Computed values

* AlNbO3 (Cm), (112) surface: DFT-r2SCAN (remark: may be polar) surface formation energy 1.81 J/m^2
* MoHg7As7P6 (R3): r2SCAN+rVV10 calculated band gap E<sub>g</sub> 0.16 eV
* hexagonal La-Ru-Al compound La<sub>2</sub>RuAl<sub>3</sub> (11-20) (P6<sub>3</sub>/mmc, hexagonal): DFT-r2SCAN work function Φ 3.25 eV
* orthorhombic CuBi<sub>2</sub>LaO<sub>4</sub>Br<sub>2</sub> (Cccm, orthorhombic): DFT-HSE06 calculated band gap E<sub>g</sub> 1.90 eV
* hexagonal lanthanum lutetium molybdenum antimonide (La<sub>3</sub>Lu<sub>3</sub>MoSb<sub>2</sub>) (P-62m, hexagonal): DFT-PBEsol B<sub>0</sub> 62 GPa
* MgCoGa2 (Pnma), (110) surface, no spin: DFT-r2SCAN surface formation energy 1.35 J/m^2
* MgNb2Se4 (Pbcn), (100) surface: DFT-r2SCAN (remark: may be polar) surface formation energy 0.85 J/m^2
* HfAl2 (I41/amd): DFT-r2SCAN mass per unit volume 7.39 g/cm^3, cohesive energy 5.02 eV per atom, density of states at the Fermi level 0.24 per eV per atom; vs lab value: HfAl2 (P63/mmc): density = 7.532 g/cm³ (X-ray)
* La2LuGa4AlO12 (I41/acd): a learned potential, harmonic, on a structure that the potential relaxed and DFT didn't wavenumber of the lowest-lying q = 0 optical phonon computed with an ML potential (negative for an unstable mode) 76 cm⁻¹, maximum phonon frequency at Γ from a machine-learned interatomic potential (no NAC) 792 cm⁻¹, lowest cell-doubling zone-boundary phonon frequency (MLIP, imaginary modes shown as negative) 70 cm⁻¹, imaginary soft-mode frequency from an ML potential (most negative value, 0 if none) 0 cm⁻¹, highest phonon frequency from a machine-learned interatomic potential 792 cm⁻¹, average phonon frequency from a machine-learning interatomic potential 370 cm⁻¹
* rhombohedral hafnium platinum carbide (Hf<sub>3</sub>Pt<sub>2</sub>C<sub>2</sub>) (R-3m, rhombohedral), (0001) slab: DFT-r2SCAN surface formation energy 0.99 J/m^2
* Gd2O3 (P63mc): r2SCAN+rVV10 atomic volume 14.1 Å³/atom; vs lab value: Gd2O3 (Ia-3): volume = 15.70 Å³/atom (diffraction)
* monoclinic SbAsSeS<sub>2</sub> (P2<sub>1</sub>/c, monoclinic): evGW0 calculated band gap E<sub>g</sub> 2.63 eV